Calculated properties

Task: estimate the optB86b-vdW result for the zinc cadmium indium sulfide Zn2Cd3In2S8 [F222, orthorhombic] (remark: doubtful: it includes the strain energy of another functional's geometry).
Answer: mixing energy relative to Zn5In2S8 and Cd5In2S8 in the I-4m2 structure 6.827 meV/atom

Q: What does EAM (force field) give for AgCu5 [Pmmm]?
A: The bulk modulus B is 119 GPa.

Q: What does rVV10 give for Ge3S2SeTe3 [R3, rhombohedral] (on the lattice of Hf3S2SeTe3) (remark: without LO-TO splitting)?
A: The ω_max(Γ) is 244 1/cm.

Q: What does WC give for MgZrIrIn [F-43m]?
A: The calculated electronic band gap is 0.72 eV.

Q: What does rVV10 give for Ti2PtS2Se4 [P3m1, trigonal] (on the lattice of Sn2PtS2Se4) (remark: without LO-TO splitting)?
A: The ω_max(Γ) is 284 1/cm.

Task: estimate the r²SCAN result for the palladium copper germanide Pd3Cu2Ge [Cmmm, orthorhombic] (-3% uniaxial strain along [010]) (remark: without LO-TO splitting).
Answer: ω_max(Γ) 220 1/cm

Q: What does mBJ give for the magnesium molybdenum arsenide Mg3MoAs4 [Pmn2_1, orthorhombic]?
A: The calculated electronic band gap is 0.73 eV.

Q: What does LDA give for intermetallic Fe5Pb [P-3m1, trigonal] (remark: doubtful: it includes the strain energy of another functional's geometry)?
A: The formation energy per atom is 0.37 eV atom⁻¹.

Task: estimate the PBEsol result for NaAsTe2 [R-3m, rhombohedral].
Answer: atomic volume 28.0 Å3/atom

Task: estimate the PBEsol result for HfTaNbC3 [P3m1] (+1.2% biaxial strain in the (11-20) plane).
Answer: room-temperature resistivity 21.1 micro-ohm cm

Q: What does PET-OMat-S (machine-learned potential) give for intermetallic ZrWIr6 [P-6m2, hexagonal] (remark: without LO-TO splitting)?
A: The ω_max(Γ) is 231 1/cm.

Task: estimate the PBEsol result for Na3Ag2F4Br [Cm].
Answer: atomic volume 16.0 Å3/atom

Task: estimate the PBEsol result for ordered Rb0.5Cs0.5Ag2P [I-4m2, tetragonal].
Answer: electron effective mass m* 0.21 mₑ

Task: estimate the optPBE-vdW result for the scandium silver silicide ScAg2Si2 [I4/mmm, tetragonal].
Answer: calculated electronic band gap 0.00 eV

Q: What does r²SCAN give for the gold aluminum tin sulfide AuAlSnS4 [I-4, tetragonal] (remark: doubtful)?
A: The direction-averaged hole mass m_h (harmonic mean) is 1.897 mₑ.

Task: estimate the SevenNet-l3i5 (machine-learned potential) result for Ta2NbC2N [Cm, monoclinic].
Answer: isotropic shear modulus μ (Hill approximation) 148.9 GPa, modulus of elasticity (Hill average) 382.6 GPa, highest Gamma-point phonon wavenumber of the calculated cell 652.6 1/cm, mixing energy relative to Ta2NbN3 and Ta2NbC3 in the Amm2 structure 9.432 meV/atom, ν (Hill average) 0.285 and longitudinal sound speed in the polycrystalline material 6.471 km s⁻¹

Q: What does HSE06 give for the calcium tin lead telluride Ca2SnPb3Te6 [C2, monoclinic]?
A: The mixing energy relative to CaPb2Te3 and CaSn2Te3 in the Immm structure is 1.039 meV/atom and the direction-averaged hole mass m_h (harmonic mean) is 0.156 mₑ.

Task: estimate the HSE06 result for the copper mercury indium selenide CuHg2InSe4 [I-4, tetragonal].
Answer: formation energy per atom -0.45 eV atom⁻¹

Task: estimate the PET-OMAD-S+D3(BJ) (machine-learned potential) result for ordered CsSnBr0.25Cl2.75 [Pm, monoclinic].
Answer: formation energy per atom -1.59 eV atom⁻¹

Q: What does PBEsol give for Mg2ZnSSeTe [C2, monoclinic]?
A: The calculated electronic band gap is 1.67 eV.

Task: estimate the DSH result for the strontium lead sulfide Sr2PbS3 [P-3m1, trigonal].
Answer: calculated electronic band gap 3.22 eV

Task: estimate the PET-MAD-S 1.6 (machine-learned potential) result for RbC2N2Br [C2/m].
Answer: lowest Γ-point phonon frequency excluding acoustic modes (imaginary reported as negative) -60.03 1/cm

Q: What does PBEsol give for Sc3Te2Se [P-3m1]?
A: The atomic volume is 22.8 Å3/atom.

Measurements on Sr2NBr (R-3m) find a volume of 24.37 Å³/atom (diffraction).
Task: estimate the PET-OMAD-S (machine-learned potential) result for strontium nitride bromide [R-3m, rhombohedral].
Answer: atomic volume 23.7 Å3/atom